Q: What does r2SCAN+rVV10 give for 1T-Se2Sn [P-3m1, #164]?
A: The calculated band gap is 0.91 eV.
Experimentally, Se2Sn (P-3m1) has a band gap of 1.2 eV (300 K, optical absorption).

Task: estimate the PBEsol+U+D3 result for the (0001) surface of AgCu3O2 [R-3m] (9.2 Å film).
Answer: surface energy 0.95 J/m2

Task: estimate the PBEsol result for neutral antisite Li on the As sublattice (Li_{As}) in tetragonal LiMnAs (lithium manganese arsenide) [P4/nmm, #129] (simulation box of 24 atoms).
Answer: density of states within about 0.4 eV of the Fermi level 0.544 states/eV per atom, spin polarisation near the Fermi level -1.58 %, net spin moment of the cell 14.49 μB and largest spin moment on one atom 2.338 μB

Q: What does rev-vdW-DF2 give for a sheet of Sn2S3Se [Cm] (2 layers)?
A: The hole mass (harmonic mean over directions) is 0.457 m_e.

Q: What does AM05 give for the (11-20) facet of trigonal ordered In0.5Ga0.5Sb [P3m1, #156] (4.4 Å thick layer) (remark: doubtful: it includes the strain energy of another functional's geometry)?
A: The surface energy is 0.34 J/m2.

Task: estimate the PBE result for triclinic ordered Hf6AsS9.5Se1.5 [P1, #1] (two solute atoms far from each other).
Answer: calculated widest gap near the Fermi level 0.576 eV and calculated gap between filled and empty levels 0.000 eV

Q: What does r2SCAN give for the (110) surface of B2 MnPd [Pm-3m] (17.4 Å film) (remark: not the ground state)?
A: The net moment is 2.29 μB/atom.

Task: estimate the r2SCAN result for a neutral Ru-on-Th antisite in ThRu2 [I41/amd] (under +1% of biaxial strain in the (001) plane, 24-atom cell).
Answer: density of states within about 0.4 eV of the Fermi level 1.124 states/eV per atom

Q: What does PBEsol give for Sc substituting for Mo (site 2 of 4) in Mo4S3Se5 [P3m1] (1 in 12) (remark: doubtful: it includes the strain energy of another functional's geometry)?
A: The substitution energy is -0.07 eV.

Q: What does HSE06@PBE give for orthorhombic ordered Mg0.5Zn0.5S0.75Se0.25 [Amm2, #38]?
A: The calculated band gap is 3.10 eV.

Q: What does PBE give for the (11-20) facet of trigonal CaAl2Si2 (calcium aluminum silicide) [P-3m1, #164] (4.2 Å thick layer)?
A: The calculated smallest direct gap is 0.900 eV.

Q: What does HSE06@PBE give for the (001) surface of Ge2Si3 [C2/m] (10.6 Å film, hydrogen-capped)?
A: The ionization energy is 5.14 eV.

Task: estimate the r2SCAN result for Y substituting for La in LaBi2 [Cmce] (1 in 8) (remark: doubtful).
Answer: density of states within about 0.4 eV of the Fermi level 0.412 states/eV per atom

Q: What does WC give for the (10-10) facet of hcp Cd (12.7 Å thick layer) (remark: doubtful: it includes the strain energy of another functional's geometry)?
A: The surface energy is 0.52 J/m2.
In experiments on Cd (phase not stated), the mean surface energy is 0.67 J/m² (573 K).

Task: estimate the PBE result for the (100) facet of tetragonal ordered Hf0.5Ti0.5O2 [I-4m2, #119] (7.8 Å thick layer).
Answer: ionization energy 6.84 eV

Task: estimate the SevenNet-0 (machine-learned potential) result for the (100) facet of orthorhombic ordered Mg0.25Zn0.75O [Imm2, #44] (8.6 Å thick layer).
Answer: surface energy 1.02 J/m2